Simulation summary

r2SCAN meta-GGA gives BiAuMg in F4̄3m an electrical resistivity at 300 K of 15.9 μΩ·cm.
r2SCAN meta-GGA gives gittinsite (ZrCaSi₂O₇) a density of 3.64 g/cc, an energy relative to competing phases of 9 meV atom⁻¹ and an energy of cohesion of 6.71 eV per atom. When ZrCaSi2O7 (C2) is measured, the density is 3.63 g/cm³ (gittinsite).
r2SCAN meta-GGA gives RhMg₂Ge₂ in P4/mbm an atomic volume of 17.0 Å³ per atom.
r²SCAN+rVV10 predicts that SnNa₄Sb₃ in Fmm2 has a theoretical bandgap of 0.00 eV.
r²SCANh predicts that PbNiC₄N₄ in P2/c has an energy gap at the r²SCANh level of 3.08 eV.
r²SCAN+rVV10 predicts that NbLi₃S₄ in P4̄3m has a density of 1.87 g/cc, an energy relative to competing phases of 97 meV atom⁻¹ and an energy of cohesion of 4.25 eV per atom. In the lab, NbLi3S4 (rock salt) shows a density of 2.92 g/cm³ (powder, mechanochemically prepared, may contain amorphous phase, gas pycnometry).
HSE06 hybrid DFT gives CuAsF₇ in Imma a theoretical bandgap of 4.98 eV.
HSE06 hybrid DFT predicts that 2H-SnS₂ in P3̄m1 has a theoretical bandgap of 2.32 eV. Measurements on it find a band gap of 2.1 eV (n-type).
r2SCAN meta-GGA predicts that NbPO5 in P1 has an atomic volume of 14.2 Å³ per atom. In the lab, NbPO5 (P4/n) shows a volume of 11.97 Å³/atom (298 K, diffraction).
r2SCAN meta-GGA predicts that ZnAu₂Sc in Fm3̄m has a ΔE_f of -0.64 eV per atom.
r2SCAN meta-GGA predicts that TbBa₂SbO₆ in Fm3̄m has an atomic volume of 15.1 Å³ per atom. When it is measured, the volume is 15.09 Å³/atom (diffraction).
DFT (PBEsol) predicts that L12 Zn₃Nb has a λ_ep⟨(ħω)²⟩ of 76 meV² and an Allen–Dynes logarithmic average frequency of 18.5 meV.
r2SCAN meta-GGA predicts that K2NbO3(OH) in P21 has a largest squared coupling factor of the longitudinal thickness mode of 0.1 %, a largest e_33 over all crystal orientations of 0.38 C/m2, a highest e31,f of a substrate-clamped film of 0.24 C/m2, a highest thin-film figure of merit for energy harvesting (e31,f²/ε) of 0.2 GPa and a maximum thickness-shear electromechanical coupling coefficient k² of 0.4 %.
HSE06 hybrid DFT predicts that Na₂KPO₄ in P1̄ has a theoretical bandgap of 6.23 eV.
r²SCAN+rVV10 predicts that Hg₁₅O₂ in R3̄m (no spin) has a ΔE_f of -0.06 eV per atom.
r2SCAN meta-GGA predicts that ZnGa2TiN4 in I-42m (temperature: 300) has a r2SCAN Boltzmann-transport lattice thermal conductivity κ_l along the best-conducting direction at 300 K of 61.58 W/(m K), an average LTC at 300 K excluding isotope scattering, from r2SCAN Boltzmann transport calculations of 64.81 W/(m K), a 4-phonon to total scattering rate ratio for heat-carrying modes (phonon BTE, r2SCAN, 300 K) of 4 % and a phonon mean-free-path at a normalised accumulated thermal conductivity of 0.5 at 300 K (Peierls–Boltzmann equation, r²SCAN) of 241.3 nm.